Simulation summary

| Compound | Space group | System | Method | Formation enthalpy [eV/atom] | observed |
|---|---|---|---|---|---|
| famatinite Cu<sub>3</sub>S<sub>4</sub>Sb | I-42m | - | r2SCAN | -0.31 | formation enthalpy -248 kJ/mol, or -0.321 eV/atom (powder, 298 K, EMF) |
| CuPb<sub>3</sub>Zr<sub>5</sub> | P6<sub>3</sub>/mcm | - | r2SCAN | -0.39 | - |
| W | Pm-3n | - | r2SCAN | 0.11 | - |
| I<sub>5</sub>InSn<sub>2</sub> | I4/mcm | - | r2SCAN+rVV10 | -0.51 | - |
| Ca<sub>6</sub>O<sub>8</sub>Ti | Fm-3m | - | PBE0 | -3.11 | - |
| Hf<sub>4</sub>N<sub>5</sub> | C2/m | - | r2SCAN | -1.90 | - |
| Ba<sub>2</sub>FNbO<sub>9</sub>P<sub>2</sub> | P1 | - | r2SCAN | -3.04 | - |
| Nb<sub>4</sub>NiS<sub>8</sub> | P6<sub>3</sub>/mmc | - | r2SCAN | -1.20 | - |
| Co<sub>2</sub>GaY<sub>2</sub> | Immm | spin-restricted | r2SCAN | -0.26 | - |
| BaCd<sub>2</sub>Cl<sub>6</sub> | P-31m | - | r2SCAN+rVV10 | -1.92 | - |
| BaGa<sub>3</sub>Ir | Imma | - | r2SCAN | -0.59 | - |
| Ru<sub>63</sub>Sb | Fmm2 | - | r2SCAN | 0.01 | - |